{"compound": "InAlO3", "space_group": "R3c, rhombohedral", "method": "DFT (PBEsol)", "static dielectric constant ε_0": 13.4}
{"compound": "Mg4CdSe5", "space_group": "Cm", "system": "neutral Cd-on-Mg antisite (site 3 of 4), 30-atom cell, from the pure elements", "method": "DFT (PBE)", "energy of formation [eV]": 1.27}
{"compound": "MnSnAs2O8", "space_group": "C2/m, monoclinic", "method": "DFT (PBE)", "mean atomic volume [Å³/atom]": 13.6}
{"compound": "2H-WTe2", "space_group": "P63/mmc", "system": "sheet, 1 layer", "method": "r²SCAN+rVV10", "cleavage energy [J m⁻²]": 0.37}
{"compound": "B6N3SbP2", "space_group": "P31m", "method": "PET-OMAD-S (machine-learned potential)", "Hill-averaged shear modulus G_H [GPa]": 101.2, "Young's modulus (Voigt–Reuss–Hill average) [GPa]": 258.4, "highest Gamma-point phonon wavenumber of the calculated cell [cm⁻¹]": 941.0}
{"compound": "LaTaO4 (lanthanum orthotantalate)", "space_group": "P2/c, monoclinic", "method": "vdW-DF-C09", "mean atomic volume [Å³/atom]": 13.6, "expt.": "LaTaO4 (Cmc21): volume = 13.61 Å³/atom (diffraction)"}
{"compound": "La2OS2(010) slab", "space_group": "Pnma, orthorhombic", "system": "4.1 Å thick layer", "method": "DFT (PBEsol)", "calculated minimum direct energy gap [eV]": 2.668}
{"compound": "ordered Si0.5Ge2.5N4", "space_group": "I-4, tetragonal", "system": "neutral Si_Ge (site 2 of 2), calculated in a cell of 28 atoms", "method": "optB86b-vdW", "calculated largest energy gap near the Fermi level [eV]": 2.131, "calculated HOMO-LUMO energy gap ΔE_HL [eV]": 2.131}
{"compound": "CdMnTe2", "space_group": "P-3m1, trigonal", "method": "DFT (PBEsol)", "lowest zone-center optical phonon frequency (negative if imaginary) [cm⁻¹]": 70.18}
{"compound": "BaCl2", "space_group": "P-62m", "system": "(10-10) surface, 6.9 Å film", "method": "DFT (PBE)", "valence band maximum below the vacuum level [eV]": 7.52}
{"compound": "PdNiSi2(001) slab", "space_group": "P21/m, monoclinic", "system": "17.5 Å thick layer", "method": "DFT (PBEsol)", "E_vac − E_F [eV]": 4.65}
{"compound": "PdSb2 (palladium diantimonide)", "space_group": "C2/c, monoclinic", "system": "(001) facet, 12.0 Å thick layer", "method": "DFT (PBEsol)", "nearest-neighbor distance averaged over all atoms [Å]": 2.641, "z_max − z_min of the slab's atomic positions [Å]": 10.36, "shortest nearest-neighbor distance [Å]": 2.582}